Calculated properties

Q: What does r²SCAN+rVV10 give for Th₂COSe in P3m1?
A: The formation energy is -2.2 eV/atom.

Q: What does r2SCAN give for monoclinic aluminum orthoniobate in C2/m?
A: The formation energy is -3.1 eV/atom.

Task: estimate the r²SCAN+U result for Sr₂CoTaO₆ in Fm3̄m.
Answer: formation energy -2.9 eV/atom

Q: What does r2SCAN give for RbGaTe2 in I4/mcm?
A: The formation energy is -0.9 eV/atom.

Task: estimate the r²SCAN+rVV10 result for double perovskite LiBa2ReO6 in Fm-3m.
Answer: formation energy -2.7 eV/atom

Task: estimate the r2SCAN result for 1T-zirconium(IV) telluride.
Answer: formation energy -1.1 eV/atom
In the lab, it shows a formation enthalpy of -294.1 kJ/mol, or -1.016 eV/atom (powder, 298.15 K, fluorine combustion calorimetry).

Q: What does r2SCAN give for UPt₃ in I4/mmm?
A: The formation energy is -0.8 eV/atom.

Q: What does r²SCAN+rVV10 give for CdSb2Te4 in R-3m?
A: The formation energy is -0.2 eV/atom.